Computed values

tistarite (Ti₂O₃) by SevenNet-0 (machine-learned potential) -> atomic volume 10.6 Å3/atom; vs lab value: volume 10.44 Å³/atom (diffraction)
K₃SbTe₄ in I-43m by MACE-MPA-0 (machine-learned potential) -> atomic volume 41.7 Å3/atom
Ag₅PS₄I₂ in Amm2 by DFT-PBEsol -> atomic volume 23.0 Å3/atom
CdHgAsBr in R3m, ε_[0001] = -3.6%, uniaxial by PET-OMat-S+D3(BJ) (machine-learned potential) -> atomic volume 30.8 Å3/atom
TlBiSe2 in R-3m by DFT (LDA) -> atomic volume 28.6 Å3/atom
ZnB₂ZrO₆ in R-3 by DFT-PBE -> atomic volume 10.3 Å3/atom
PbZrO₃ in Amm2, at 3 gigapascals by DFT (LDA) -> atomic volume 13.9 Å3/atom; vs lab value: PbZrO3 (Amm2) at ambient pressure: volume 14.36 Å³/atom (diffraction)
ordered Ta₁.₅Nb₀.₅O₅ in Pm by PET-MAD-S 1.6 (machine-learned potential) -> atomic volume 13.8 Å3/atom
TiSi₃C₄ in P3m1, ε_[11-20] = -3%, uniaxial by DFT (LDA) -> atomic volume 10.6 Å3/atom
WAu in Pm-3m by DFT-PBEsol -> atomic volume 16.4 Å3/atom
MnS in P6₃/mmc, at 10 gigapascals by MACE-MPA-0 (machine-learned potential) (remark: doubtful: it relaxed to a cell whose proportions differ from the given one's by over 8%) -> atomic volume 12.6 Å3/atom; vs lab value: MnS (F-43m) at ambient pressure: volume 21.95 Å³/atom (diffraction)
TlInP2 in R3m, -2% biaxial strain in the (11-20) plane by DFT-PBE -> atomic volume 26.8 Å3/atom